Li₈PtO₆ [#148], under 2.5 GPa pressure | GGA-PBEsol | mean atomic volume: 8.2 Å³/atom
ordered Sn₀.₁Si₀.₄Ge₀.₅ [#8], under biaxial strain of +2.4% in the (010) plane | GGA-PBE | strain-induced change in total energy: 12.46 meV atom⁻¹ | mean in-plane stress (negative in compression): 3.393 GPa
Mn2FeNi [P4/mmm], -2.25% uniaxial strain along [110] | GGA-PBE | avg. transverse strain εT: 0.685 %
SrTiB₄C₄ [#83] | PET-OMAD-S (machine-learned potential) (remark: without LO-TO splitting) | ω_max(Γ): 1376 cm⁻¹
anatase-type ZrO2 [I41/amd] | GGA-PBEsol | εs: 15.5 [measured: ZrO2 (phase not stated): static permittivity = 25 (gate dielectric)]
L12 PtAu3 [Pm-3m] | r²SCAN | Fermi velocity averaged over the Fermi surface: 7.104 10⁵ m/s
TeMoO₆ [#123] | r²SCAN (remark: doubtful) | density of states within about 0.2 eV of the Fermi energy: 0.047 states/eV per atom
GeSi3 [R3m] | GGA-PBE | a: 3.911 Å | unit-cell parameter c: 19.16 Å | mass per unit volume: 3.079 g/cc | mean nearest-neighbour (NN) spacing: 2.380 Å
In4Te2SeS [I-4m2], +3% biaxial strain in the (001) plane | PET-MAD-S 1.6 (machine-learned potential) | strain-induced change in total energy: 11.14 meV atom⁻¹ | mean in-plane stress (negative in compression): 2.000 GPa
InGa3N3Sb [Pmm2], +1.6% uniaxial strain along [100], other dimensions held | r²SCAN | density of states within about 0.2 eV of the Fermi energy: 0.127 states/eV per atom
ScTaSbP [#187] | GGA-PBEsol | mean atomic volume: 19.6 Å³/atom
VWN₂ [#25] | PET-OMat-S (machine-learned potential) (remark: without LO-TO splitting) | ω_max(Γ): 632 cm⁻¹
cubic CsTlCl₃ [#225], uniaxial strain ∥ [111]: -1.5% | PBEsol+D3 | hole effective mass (harmonic mean over directions): 0.493 m_0
Bi₂TaSbO₈ [#47] | r²SCAN | mean atomic volume: 14.2 Å³/atom
CdTiSb2 [R3m] | HSE | calculated E_gap: 0.00 eV
PbSi4C5 [R3m] | GGA-PBE (remark: doubtful) | εs: 12.4
ScGe2SbS5 [P3m1] | rev-vdW-DF2 (remark: doubtful) | electron effective mass m*: 0.77 m_0
ordered Sn₀.₂₅Ge₀.₇₅ [#160], uniaxial strain ∥ [112̄0]: -1% | MACE-MPA-0 (machine-learned potential) | mean atomic volume: 26.1 Å³/atom
CoNiSi₄ [#166], +1% [11̄00] uniaxial strain, lateral dimensions fixed | optB88-vdW | calculated E_gap: 0.00 eV
ordered Ge₁.₅Sn₁.₅N₄ [#6], uniaxial strain ∥ [001]: +2% | PET-OMat-S (machine-learned potential) | mean atomic volume: 14.9 Å³/atom
CdI₂, isolated sheet | HSE06@PBE | calculated minimum direct band gap: 3.540 eV
HfGeSi₂O₈ [#44], under biaxial strain of +2% in the (001) plane | AM05 | calculated minimum direct band gap: 2.631 eV
In2PAs [P-4m2] | DFT-LDA (remark: doubtful: the gap is so narrow that the bands may be crossed or inverted) | calculated minimum direct band gap: 0.104 eV
CoRu₃Si₄ [#6] | GGA-PBE | smallest first-neighbour distance of silicon: 2.350 Å | maximum first-shell bond length around silicon: 2.959 Å
ZnTe [F-43m], +0.75% biaxial strain in the (001) plane | GW (G0W0@PBE) | calculated minimum direct band gap: 1.869 eV [measured: unstrained ZnTe (sphalerite, F-43m): band gap = 2.2 eV]
ordered Sn₀.₀₆₂₅Ge₀.₀₆₂₅Si₀.₈₇₅ [#111], uniaxial strain ∥ [100]: -3% | GFN1-xTB (tight binding) | strain-induced change in total energy: 5.144 meV atom⁻¹ | uniaxial tensile stress (negative in compression): -2.359 GPa
HfGeTi₂O₈ [#25], under biaxial strain of -1% in the (001) plane | rev-vdW-DF2 | calculated minimum direct band gap: 2.470 eV
rock-salt CaS [#225] | PET-OMAD-S (machine-learned potential) | mean atomic volume: 22.3 Å³/atom [measured: volume = 23.03 Å³/atom (diffraction)]
InGaAlP3 [P3m1], -2.25% uniaxial strain along [1-100], other dimensions held | GW (G0W0@PBE) | calculated E_gap: 1.69 eV
Al₃PAs₂ [#119], uniaxial strain ∥ [100]: -0.75% | GGA-PBE | unit-cell parameter c: 17.00 Å | mass per unit volume: 3.220 g/cc | mean nearest-neighbour (NN) spacing: 2.434 Å | smallest first-neighbour distance of arsenic: 2.462 Å | maximum first-shell bond length around arsenic: 2.467 Å | avg. transverse strain εT: 0.183 %
Ga₆AsN₅ [#157], under biaxial strain of -0.8% in the (0001) plane | GGA-PBE | electron effective mass m*: 0.11 m_0
Y3Si6N11 [P4bm], -1% biaxial strain in the (001) plane | GGA-PBEsol | a: 9.790 Å | unit-cell parameter c: 4.864 Å | mass per unit volume: 4.198 g/cc | mean nearest-neighbour (NN) spacing: 1.807 Å | smallest first-neighbour distance of silicon: 1.670 Å | maximum first-shell bond length around silicon: 1.749 Å